corundum-type V₂O₃ in R3̄c; DFT-PBEsol; cell length a 4.777 angstrom; c 14.230 angstrom; vs lab value: a = 4.952, c = 14.003 Å (corundum, single crystal, metallic phase)
orthorhombic BaTi₄O₉ in Pmmn; r2SCAN+D3; V/N 12.3 Å³ per atom
trigonal Rb₂ZrF₆ in P3̄m1; revPBE+D3; NAC-corrected ω_max at Γ 552 cm⁻¹
hematite (Fe₂O₃); RPBE; cell length a 5.067 angstrom; c 14.039 angstrom; vs lab value: a = 5.036, c = 13.749 Å (hematite (alpha, corundum structure))
cubic perovskite KMnF₃; r2SCAN0; μ_spin(Mn) 4.26 μB; vs lab value: ordered moment 5 μB (perovskite, for Mn)
PbFCl-type BiOBr; B3LYP (remark: it relaxed far from the starting structure; the highest of several in any direction); Γ-point LO phonon wavenumber 519 cm⁻¹
tetragonal LaOBr in P4/nmm, at the r2SCAN geometry; CAM-B3LYP; calculated energy gap 8.38 eV; vs lab value: optical gap 5.35 eV (powder, diffuse reflectance edge)
LiTi₂O₄ spinel; AM05; μ_spin(Ti) 0.00 μB
Bi2Hg3S2Cl8 in C2/m; vdW-DF-cx; E_form -0.83 eV per atom
siderite (FeCO₃); HSEsol; V/N 9.5 Å³ per atom; vs lab value: volume 9.77 Å³/atom (diffraction)
klockmannite CuSe in P6₃/mmc; DFT-PBEsol; cell length a 3.960 angstrom; c 17.179 angstrom; vs lab value: a = 3.94, c = 17.26 Å (hexagonal)
calcite-type GaBO3 in R-3c; AM05; cell length a 4.589 angstrom; c 14.232 angstrom; vs lab value: a = 4.566, c = 14.176 Å (100 K, diffraction)